According to r2SCAN+rVV10, Sb4Te2Se (space group P-3m1) has a volume of 32.6 Å³/atom.

According to optB86b-vdW, PbS5 (space group P21/m) has a volume of 24.8 Å³/atom.

According to r2SCAN+rVV10, Ba2AuP (space group Pmc21) has a volume of 31.2 Å³/atom.

According to DFT (r2SCAN), KNiH3 (space group Pm-3m) has a volume of 9.8 Å³/atom.

According to DFT (r2SCAN), NiRhBe6 (space group Fm-3m) has a volume of 9.0 Å³/atom.

According to r2SCAN+rVV10, Si(SeO3)2 (space group Pa-3) has a volume of 11.9 Å³/atom.

According to r2SCAN+rVV10, MgSb (space group Pbca) has a volume of 28.1 Å³/atom.

According to DFT (r2SCAN), Zn2Pt3O8 (space group C2/m) has a volume of 11.6 Å³/atom.

According to DFT (r2SCAN), Bi12WMo3Te2O36 (space group P1) has a volume of 13.6 Å³/atom.

According to DFT (r2SCAN), Li2Ni9Si3O16 (space group Cm) has a volume of 9.0 Å³/atom.

At the r2SCAN+U level, SnWO4 (space group Pnna) shows a volume of 13.8 Å³/atom. Experiment gives it a volume of 13.65 Å³/atom (diffraction).

According to r2SCAN+U, SrCuPt2O6 (space group Cmmm) has a volume of 12.1 Å³/atom.

According to DFT (r2SCAN), Sc2TcCu (space group P4/mmm) has a volume of 17.0 Å³/atom.

At the r2SCAN+rVV10 level, Ba2AgScO4 (space group P4/mmm) shows a volume of 17.6 Å³/atom.

According to r2SCAN+U, Bi2MoO6 (space group Pca21) has a volume of 13.9 Å³/atom. In the lab, it shows a volume of 13.62 Å³/atom (diffraction).

At the r2SCAN+rVV10 level, RbPbF3 (space group Amm2) shows a volume of 20.5 Å³/atom.

According to hybrid DFT (HSE06), GeAs (space group Pbam) has a volume of 27.3 Å³/atom.

According to r2SCANh, CuTa3O8 (space group Pmma) has a volume of 12.1 Å³/atom.

At the hybrid DFT (HSE06) level, TaNb2B3O12 (space group I41/amd) shows a volume of 8.8 Å³/atom.

At the r2SCAN+rVV10 level, Cs3InBiAs (space group Ima2) shows a volume of 44.0 Å³/atom.

According to DFT (r2SCAN), BeB2C2 (space group Pbcn) has a volume of 8.4 Å³/atom.

According to rev-vdW-DF2, KSrLa3Te10 (space group I4mm) has a volume of 33.1 Å³/atom.

According to DFT (r2SCAN), NaAgTa2O6 (space group R3) has a volume of 12.0 Å³/atom.

At the r2SCAN+U level, AlCrV2O8 (space group C2/m) shows a volume of 11.4 Å³/atom.

At the DFT (r2SCAN) level, Ti3VRu (space group R3m) shows a volume of 15.3 Å³/atom.

At the hybrid DFT (HSE06) level, Ba2Te7O16 (space group C2) shows a volume of 20.7 Å³/atom.

According to DFT (r2SCAN), fluorite-type CoSi2 (space group Fm-3m) has a volume of 12.5 Å³/atom. When it is measured, the volume is 12.87 Å³/atom (diffraction).

According to HSEsol, ZnGeN2 (space group P-4m2) has a volume of 11.0 Å³/atom. In experiments on ZnGeN2 (Pna21), the volume is 11.40 Å³/atom (diffraction).

At the DFT (r2SCAN) level, ScWN3 (space group R3c) shows a volume of 11.6 Å³/atom.

At the DFT (LDA) level, Re5Si3 (space group I4/mcm) shows a volume of 13.2 Å³/atom.

At the r2SCAN+rVV10 level, YAgTe2 (space group P3m1) shows a volume of 31.3 Å³/atom.

According to DFT (r2SCAN), ordered BaZr0.75Ti0.25O3 (space group P4/mmm) has a volume of 14.4 Å³/atom.